Computed values

[HSE06 with spin-orbit coupling where it matters, over all directions] indium(III) selenide (Cmc21), carriers: both: conduction-band effective mass = 0.26 m0 [expt.: In2Se3 (phase not stated): electron mass = 0.24 m_e]
[r2SCAN meta-GGA] ordered Hf1.25Zr1.75N4 (Amm2), (100) surface: valence band maximum below the vacuum level = 5.30 eV
[r2SCAN+rVV10] Sn2Ag2Ge3P6 (I-42m): ΔE_f = -0.03 eV per atom
[r2SCAN+U+rVV10] Fe2KRbSi2O8 (P21): density = 3.36 g/cm³, energy relative to the most stable decomposition products = -1 meV/atom
[an optimally tuned hybrid (PBE-based)] CuCs3SiTe3Se (Cm): optimally tuned short-range exact-exchange fraction = 37.2 %, spatial spread of the Wannier orbital on which the hybrid functional is tuned = 3.33 Å²
[HSE06 hybrid DFT] mullite-type Ga4Bi2O9: computed E_g = 4.24 eV [expt.: band gap = 2.75 eV (powder)]
[r2SCAN meta-GGA] CdZnO2 (Pna21): density = 6.29 g/cm³, energy relative to the most stable decomposition products = 41 meV/atom, crystal binding energy relative to isolated atoms = 3.46 eV per atom
[r2SCAN meta-GGA] half-Heusler RuZrTe, temperature: 300: r2SCAN Boltzmann-transport lattice thermal conductivity κ_l along the best-conducting direction at 300 K = 18.35 W/(m·K), directionally averaged lattice thermal conductivity κ_l at 300 K for a monoisotopic composition (Peierls–Boltzmann equation, r2SCAN) = 20.16 W/(m·K), 4-phonon to total scattering rate ratio for heat-carrying modes (phonon BTE, r2SCAN, 300 K) = 4.5 %, Λ at κ_cum/κ_L = 0.5 (r2SCAN phonon BTE, 300 K) = 53.5 nm, r2SCAN-BTE κ_l ∥ a at 300 K = 18.35 W/(m·K), b-axis lattice thermal conductivity at 300 K from the Boltzmann transport equation with r2SCAN = 18.35 W/(m·K)